Formula & Symmetry & Case & Theory & Volume per atom [Å³ per atom] & experimental value \\
\hline
Cs$_2$K$_2$ZnP$_2$ & R$\bar{3}$m & - & SevenNet-0 (machine-learned potential) & 41.5 & - \\
BaMg2Cu2 & Fmmm & - & MS0 & 23.4 & - \\
Pt$_{3}$Mo & Pmmn, #59 & (100) in-plane biaxial strain of +1.6% & PBEsol & 15.2 & - \\
AlGa$_{2}$N$_{2}$P & P3m1, #156 & - & PBEsol & 13.7 & - \\
Y$_{2}$O$_{3}$ (yttria) & Pbcn, #60 & - & r2SCAN & 14.1 & Y2O3 (Ia-3): volume 14.90 Å³/atom (295 K, diffraction) \\
Nb2VAlN2 & Imm2 & - & r2SCAN & 12.5 & - \\
Ga$_{4}$Si & I4/m, #87 & - & HISS & 17.4 & - \\
BaBi2Al2O7 & R32 & +0.75% biaxial strain in the (0001) plane & HSE06 & 18.0 & - \\
TlRbS & R3m, #160 & - & vdW-DF-C09 & 33.3 & - \\
Ti5Mo3 & Pmm2 & - & r2SCAN & 16.3 & - \\
Sn$_{3}$Co$_{2}$ & P-3m1, #164 & - & SevenNet-l3i5 (machine-learned potential) & 18.3 & - \\
ordered Mg$_{0.5}$Zn$_{0.5}$Te & P-4m2, #115 & -1.2% uniaxial deformation along [001] & r2SCAN & 31.0 & - \\